| Compound | Space group | Case | Functional | Remark | Computed min. direct gap [eV] | lab value |
|---|---|---|---|---|---|---|
| potassium lanthanum tin oxide (KLaSn2O6) | P4/mmm, no. 123 | biaxially strained by +1.6% in the (001) plane | vdW-DF-cx | - | 1.847 | - |
| Al4 As6 Ga3 P1 | Cm, no. 8 | - | HSE06@PBE | - | 1.928 | - |
| copper cadmium tin oxide (Cu2CdSnO4) | C2/m, no. 12 | biaxially strained by -0.75% in the (001) plane | HSEsol | - | 1.826 | - |
| magnesium beryllium arsenide (MgBe2As2) | P-3m1, no. 164 | - | WC | - | 2.418 | - |
| ZrSn3S8 | - | sheet | HSE06 hybrid DFT | - | 2.082 | - |
| C1 Ga2 S1 | P3m1, no. 156 | - | GW (G0W0@PBE) | - | 1.978 | - |
| Cd2 Se1 Te2 Zn1 | P3m1, no. 156 | - | HSE06@PBE | - | 1.144 | - |
| molybdenum(IV) telluride | - | sheet, -1.6% in-plane uniaxial strain perpendicular to the shortest lattice vector | HSE06@PBE | - | 1.814 | - |
| Cu3In2GaO6 | P-3m1 | - | HSEsol | - | 2.747 | - |
| barium dichloride | Pnma, no. 62 | biaxially strained by -2.4% in the (001) plane | DFT (PBEsol) | - | 4.680 | - |
| lithium orthoarsenate | Pmn21, no. 31 | biaxially strained by +1% in the (001) plane | WC | - | 4.206 | - |
| Cd2SeTe | P3m1 | - | rSCAN | - | 0.629 | - |
| magnesium cadmium mercury selenide (MgCdHgSe3) | P3m1, no. 156 | biaxially strained by +0.8% in the (11-20) plane | PBEsol+D3(BJ) | - | 0.353 | - |
| ZrSi3O8 | C222 | - | GW (G0W0@PBE) | - | 6.765 | - |
| 2H-gallium monophosphide | - | uniaxial strain ∥ [11-20]: -0.5% | GW (G0W0@PBE) | - | 2.170 | GaP (P63mc): band gap 2.19 eV (nanostructure, film, 10 K, photoluminescence excitation) |
| Cu2ZnSnS3Se | P1 | - | WC | doubtful: the gap is so narrow that the bands may be crossed or inverted | 0.049 | - |
| bismuth oxysulphide | I4/mmm, no. 139 | - | DFT (PBE) | - | 1.601 | - |
| muriate of potash | - | - | GW (G0W0@LDA) | - | 7.995 | band gap 8.5 eV (rock-salt, approximate) |
| ZnTe | F-43m | - | DFT-LDA | - | 1.333 | band gap 2.26 eV (cubic, 300 K) |
| Bi4S3Te3 | R3m | +1% uniaxial strain along [1-100] | DFT-LDA | - | 0.263 | unstrained Bi2Te1.5S1.5 (alloy, R-3m): band gap 0.2 eV (ARPES at 10-80 K) |
| high tridymite (silicon(IV) oxide) | - | - | HSE06@PBE | - | 7.208 | SiO2 (P42/mnm): optical gap 8.75 eV (single crystal, 290 K, optical absorption threshold) |
| As1 Sc1 Se2 Te1 | R3m, no. 160 | - | SCAN | - | 0.744 | - |
| Al1 As1 In3 P3 | R3m, no. 160 | - | HSE06@PBE | - | 1.408 | - |
| barium scandium niobium oxide (Ba2ScNbO6) | P4/mmm, no. 123 | +3% strain along the [110] axis, no transverse cell relaxation | HSE06 hybrid DFT | - | 1.795 | - |